DFT results

Ca-La-Au-In compound CaLaAuIn (F-43m) by SOGGA → elastic modulus C<sub>44</sub> 30.91 GPa, ν (Hill average) 0.343, polycrystalline P-wave velocity 3.306 km/s, polycrystalline transverse sound velocity 1.615 km/s, θ<sub>D</sub> from the mean sound velocity 181.9 K
C (Fd-3m), +1.2% biaxial strain in the (110) plane by AIREBO (force field) → mean atomic volume 5.8 Å³/atom; vs experiment: unstrained C (Fd-3m): volume 5.67 Å³/atom (323 K, diffraction)
LaIrH<sub>6</sub> (lanthanum iridium hydride) (R-3m), -2.4% biaxial strain in the (11-20) plane by LDA+SOC → calculated energy band gap 2.02 eV
Ti<sub>2</sub>Mo<sub>2</sub>C<sub>3</sub> (titanium molybdenum carbide) (I4/mmm) by HSE → mean density of states in a window of roughly ±0.2 eV centred on E<sub>F</sub> 0.411 states/eV per atom